As measured, Al (Fm-3m) has a volume of 16.41 Å³/atom (diffraction). We ran EAM (force field) on dhcp Al and found that its average volume per atom is 17 Å³ per atom.

We ran r2SCAN on an Al atom occupying a Zn lattice site (site 2 of 2) in cadmium zinc sulfide CdZnS2 [R3m, rhombohedral] (sublattice concentration 1/8) and found that its energy of substitution is 0.8 eV.

When Ba4ZrTiSn2O12 [I4/mmm, tetragonal] is calculated with MS2, the calculated bandgap energy is 2.2 eV.

When a (11-20) slab of magnesium cadmium selenide MgCdSe2 [R-3m, rhombohedral] (t_film = 7.9 Å) is calculated with PBE, the ionization energy is 5.0 eV.

When a (11-20) slab of Li-Pt compound LiPt [P-6m2, hexagonal] (t_film = 4.1 Å) is calculated with PBE, the surface energy γ is 1.5 J/m².

We ran WC on a (10-10) slab of W-Ta compound W2Ta [P-3m1, trigonal] (t_film = 11.8 Å) and found that its density of states N(E) averaged over approximately E_F ± 0.2 eV is 0.678 states/eV per atom.

We ran MACE-MPA-0 (machine-learned potential) on the (100) surface of Ti2V2CN [C2/m] (10.2 Å film) and found that its surface energy γ is 2.5 J/m².

When the (100) surface of KMgBi [P4/nmm] (9.7 Å film) is calculated with PBEsol, the ionization energy is 3.5 eV.

When ZrTaB4 [P6/mmm] is calculated with LDA, the density of states N(E) averaged over approximately E_F ± 0.4 eV is 0.230 states/eV per atom.

When the Ni-Cu compound NiCu5 [Cmmm, orthorhombic] is calculated with optB88-vdW, the density of states N(E) averaged over approximately E_F ± 0.2 eV is 0.358 states/eV per atom.

Experiment gives In2O3 (Ia-3) an electron affinity of 4.3 eV. When the (0001) surface of corundum-type In2O3 [R-3c] (14.6 Å film) is calculated with PBEsol, the EA is 5.2 eV.

When Nb substituting for Hf in HfSiC2 [R3m] (under +2.25% of biaxial strain in the (0001) plane (on the ordered crystal's own axes), 1 in 7) is calculated with PBE, the unit cell dimension a is 3.384 Å, the unit-cell edge length c is 16.53 Å, the average distance from the impurity site to the 4 nearest atoms is 2.065 Å and the relative variation of the volume per atom is -0.350 %.

We ran MS2 on the tantalum chromium nitride TaCrN2 [P-6m2, hexagonal] and found that its density of states N(E) averaged over approximately E_F ± 0.4 eV is 0.459 states/eV per atom, its near-E_F spin polarization is 76.80 % and its largest local spin magnetic moment μ_spin is 0.984 Bohr magnetons.

Measurements on RuO2 (P42/mnm) find a formation enthalpy of -313.5 kJ/mol (298.15 K, solid-electrolyte emf with measured heat capacities). We ran vdW-DF-C09 on rutile RuO2 (remark: doubtful: it includes the strain energy of another functional's geometry) and found that its formation energy from the elements is -1.3 eV atom⁻¹.

When an In2Ga3N2As3(100) slab [Imm2, orthorhombic] (t_film = 5.8 Å) is calculated with rSCAN, the calculated bandgap energy is 0.0 eV.

We ran LDA on the (11-20) surface of Na2PtC2 [P-3m1] (9.1 Å film) (remark: doubtful: it includes the strain energy of another functional's geometry) and found that its surface energy γ is 0.5 J/m².

We ran PBE on a S atom occupying a N lattice site (next to 3 Al and 1 Ga) in Ga3AlN2P2 [P3m1, trigonal] (sublattice concentration 1/8) (remark: doubtful: it includes the strain energy of another functional's geometry) and found that its energy of substitution is -0.5 eV.

When the barium strontium fluoride BaSrF4 [P4/mmm, tetragonal] is calculated with PET-MAD-S 1.6+D3(BJ) (machine-learned potential), the Γ-point frequency of the computational cell's topmost phonon branch is 343.8 1/cm and the E_mix (ref. BaF2 and SrF2, both Fm-3m) is 17.27 meV/atom.

We ran PBE on the potassium sodium gold sulfide KNaAu2S2 [Amm2, orthorhombic] and found that its G_Hill is 4.52 GPa, its polycrystalline Young's modulus (Hill) is 11.89 GPa, its Poisson's ratio ν_H in the Hill approximation is 0.316, its longitudinal wave speed c_L in a polycrystal is 1.803 km/s, its transverse elastic wave velocity in the polycrystal is 0.935 km/s and its Debye temperature derived from elastic moduli is 102.8 K.

We ran r2SCAN on a (001) slab of hübnerite (MnWO4) (t_film = 10.0 Å) and found that its EA is 4.1 eV.

We ran WC on a S atom occupying a Cl lattice site (6-fold site) in magnesium silver chloride MgAg6Cl8 [I4/mmm, tetragonal] (sublattice concentration 1/16) and found that its calculated largest gap near E_F is 1.176 eV and its calculated gap between the highest occupied and lowest unoccupied levels is 0.000 eV.

We ran PBE+D3(BJ) on a monoclinic InGaO3(001) slab (t_film = 11.8 Å) and found that its ionization energy is 6.5 eV.

We ran r2SCAN on the niobium vanadium oxide NbVO4 [Cmmm, orthorhombic] (remark: doubtful: the run may have ended in a false, metastable or unconverged electronic or spin state) and found that its density of states N(E) averaged over approximately E_F ± 0.4 eV is 0.384 states/eV per atom and its near-E_F spin polarization is 91.87 %.

When a F atom occupying an O lattice site in sodium copper oxide NaCuO2 [C2/m, monoclinic] (x_F = 8.33%) is calculated with PBE (remark: doubtful: the moment doesn't fit the electron count, so bands are partly filled on this k-mesh), the calculated gap between the highest occupied and lowest unoccupied levels is 0.000 eV.

When a neutral Zr interstitial in ZrO2 [P42/nmc] (24-atom cell, Zr-rich) is calculated with PET-OMat-S+D3(BJ) (machine-learned potential), the formation energy is 3.2 eV.

When a neutral K self-interstitial in potassium sodium chloride K2NaCl3 [P-3m1, trigonal] (-1.2% equibiaxial strain in (0001) ∥ cubic {111}, supercell size: 24 atoms, pure elemental reservoirs) is calculated with PBE+D3(BJ) (remark: doubtful: it includes the strain energy of another functional's geometry), the formation energy is 1.8 eV.

We ran r2SCAN on a (010) slab of vanadium tungsten silicide VWSi4 [Cmmm, orthorhombic] (t_film = 7.8 Å) and found that its surface energy γ is 2.4 J/m².

When the Fe-Co-Pd compound Fe2CoPd [P4/mmm, tetragonal] is calculated with EAM (force field), the elastic constant C44 is 98.71 GPa.

As measured, unstrained SrTiO3 (perovskite) has a band gap of 3.2 eV (approximate value). We ran HSEsol on SrTiO3 [P4/mmm] (under +1.5% of biaxial strain in the (001) plane) and found that its calculated largest gap near E_F is 3.203 eV and its calculated gap between the highest occupied and lowest unoccupied levels is 3.203 eV.

We ran PBEsol on the aluminum indium nitride AlIn3N4 [P-43m, cubic] and found that its G_Hill is 64.73 GPa, its polycrystalline Young's modulus (Hill) is 170.1 GPa, its E_mix (ref. InN and AlN, both F-43m) is 31.14 meV/atom, its Poisson's ratio ν_H in the Hill approximation is 0.314, its Vickers hardness (empirical model) is 9.774 GPa and its longitudinal wave speed c_L in a polycrystal is 6.144 km/s.

When a (10-10) slab of rhenium nitride Re2N [P63/mmc, hexagonal] (t_film = 9.8 Å) is calculated with PBE, the electron work function is 5.4 eV.

We ran PBEsol on the indium gallium aluminum nitride InGaAlN3 [P3m1, trigonal] and found that its G_Hill is 83.28 GPa, its polycrystalline Young's modulus (Hill) is 214.5 GPa, its elastic constant C11 is 283.4 GPa and its elastic constant C12 is 112.0 GPa.